Within LDA, Pb2ZrTiO6 (space group P4mm) (+1% biaxial strain in the (001) plane) is found to have a lattice parameter a of 4.006 Å, a c-axis length of 8.189 Å, a crystal density of 8.205 g cm⁻³, a ⟨d_NN⟩ of 2.066 Å, a shortest Zr–neighbor distance in the first coordination shell of 1.977 Å and a maximum distance from Zr to its first-shell neighbors of 2.046 Å. Co4 Ge3 Si1 (space group #146) (+1% (0001) biaxial strain) was studied in HSE06 (remark: doubtful: the step to a band edge, which was taken from another method's bands, may not hold here), where its calculated VBM–CBM gap equals 0.00 eV. Au1 Cu1 Li4 Sb2 (space group #160) was studied in PBE0, where its calculated VBM–CBM gap equals 1.15 eV. Within MACE-MPA-0 (machine-learned potential), Ga1 Ge1 S4 Sb1 (space group #119) is found to have a min. optical phonon freq. at Γ (imag. as negative) of -152.2 1/cm. Within LDA, Ge3 K1 P3 (space group #26) is found to have a formation energy of -0.20 eV atom⁻¹. Within optB86b-vdW, Al1 Ga1 (space group #65) is found to have a formation energy of 0.06 eV atom⁻¹. Within LDA, Hg5 Se4 Te1 (space group #119) is found to have a volume per atom of 29.3 A^3/atom. Experimentally, CuMnO2 (triclinic, magnetically ordered, P-1) at ambient pressure has an ordered moment of 3.05 μB (powder, for Mn, earlier neutron diffraction). Within r²SCAN+rVV10, CuMnO2 (space group P-1) (at 4.5 GPa) is found to have a hole conductivity effective mass (directional harmonic mean) of 2.062 m_e and a max. atomic spin moment m_s of 3.685 μB.